Computed values

| crystal | symmetry | case | theory | remark | result | experiment |
|---|---|---|---|---|---|---|
| intermetallic Hf6WGa2 | P-62m | - | PET-OMat-S (machine-learned potential) | - | shear modulus (VRH average) 37.79 GPa; polycrystalline Young's modulus (Hill) 102.0 GPa; elastic constant C11 158.3 GPa; elastic constant C12 83.00 GPa; elastic constant C13 104.3 GPa; elastic constant C33 124.6 GPa | - |
| intermetallic FePdNiPt | P4/mmm | - | r2SCAN | - | theoretical E_gap 0.00 eV | - |
| intermetallic Na2Pt | P63/mmc | +1.5% isotropic strain within the (10-10) plane | PBE | - | c 6.226 Å; ρ 6.067 g/cc; ⟨dNN⟩ 2.935 Å; distance from platinum to the closest atom in its first coordination shell 2.845 Å; distance from Pt to its farthest first-shell neighbor 3.288 Å; perpendicular strain ε⊥ along the (10-10) normal -1.183 % | - |
| intermetallic Fe2Co2Ni3 | I4mm | - | EAM (force field) | without LO-TO splitting | highest-frequency Γ mode without LO–TO splitting 304 cm⁻¹ | - |
| Cs2FCl | R-3m | +1.2% isotropic strain within the (0001) plane | PBEsol | - | lowest optical-branch frequency at the BZ center (negative for an imaginary mode) 46.09 cm⁻¹; average high-frequency dielectric constant 2.513; polarization-averaged long-wavelength refractive index 1.585; birefringence (ne − no) 0.015 | - |
| bct elemental silicon | I4/mmm | - | PBEsol | - | lowest optical-branch frequency at the BZ center (negative for an imaginary mode) 133.1 cm⁻¹ | - |
| CdZnSSe | P3m1 | - | PBE+D3 | - | K0 66 GPa | - |
| chromium(III) tantalate (CrTaO4) | Pmn21 | (001)-layered antiferromagnetic order | PBEsol | - | mean atomic volume 11.6 Å^3/atom | - |
| B2 AuZn | Pm-3m | - | PBE | - | mean atomic volume 16.2 Å^3/atom | volume = 15.58 Å³/atom (diffraction) |
| B8 aluminium phosphide | - | - | PBEsol | - | lowest optical-branch frequency at the BZ center (negative for an imaginary mode) 188.3 cm⁻¹ | - |
| intermetallic TaNbW2 | Pm | - | PBE+SOC | - | D(E) averaged from about 0.4 eV below to about 0.4 eV above EF 0.655 states/eV per atom | - |
| hafnium titanium nickel silicide (HfTi2NiSi4) | Pm | +0.75% isotropic strain within the (100) plane | PET-OMat-S (machine-learned potential) | - | mean atomic volume 15.5 Å^3/atom | - |
| W2SSe3 | - | two-dimensional structure | r2SCAN | doubtful | CBM depth below vacuum 3.60 eV | - |
| In3As2Sb | I-4m2 | - | PBEsol | - | mean atomic volume 30.3 Å^3/atom | - |
| tungsten molybdenum oxide (W2MoO9) | Cmmm | +1.5% isotropic strain within the (001) plane | PBEsol | - | mean atomic volume 15.4 Å^3/atom | - |
| cesium indium yttrium bromide (Cs2InYBr6) | Fm-3m | - | MACE-MPA-0 (machine-learned potential) | - | lowest optical-branch frequency at the BZ center (negative for an imaginary mode) -29.50 cm⁻¹ | - |
| scandium orthotantalate (ScTaO4) | Cmmm | -2% isotropic strain within the (100) plane | HSE06 | - | theoretical E_gap 4.06 eV | - |
| SrFBr | P4/nmm | constrained to the SrFCl lattice | PBEsol | - | lowest optical-branch frequency at the BZ center (negative for an imaginary mode) 101.8 cm⁻¹; average high-frequency dielectric constant 3.490; polarization-averaged long-wavelength refractive index 1.868; birefringence (ne − no) -0.044 | unstrained SrFBr (P4/nmm): refractive index = 1.711 (powder, at 589 nm, along c, grain immersion in white light) |
| zirconium iron germanide (Zr2Fe3Ge) | P63/mmc | - | PW91 | - | net magnetization 0.67 μB/atom | - |
| In3GaN4 | R3m | - | PBEsol | - | K0 144 GPa | - |
| NiAs-type BaO | P63/mmc | +1% biaxial strain in the (0001) plane, other dimensions held | PBE | doubtful | static dielectric constant ε0 35.5 | unstrained BaO (rocksalt, Fm-3m): static permittivity = 34 |
| δ′-dititanium nitride | I41/amd | +0.75% isotropic strain within the (001) plane | PBE | - | mean atomic volume 12.9 Å^3/atom | unstrained Ti2N (I41/amd): volume = 12.58 Å³/atom (diffraction) |
| In3O4I | P4/mmm | - | MACE-MPA-0 (machine-learned potential) | - | lowest optical-branch frequency at the BZ center (negative for an imaginary mode) -84.89 cm⁻¹ | - |
| 4H-zinc(II) sulfide | - | P63mc (form 2) before relaxation | rVV10 | - | theoretical E_gap 2.02 eV | band gap = 3.85 eV (4H) |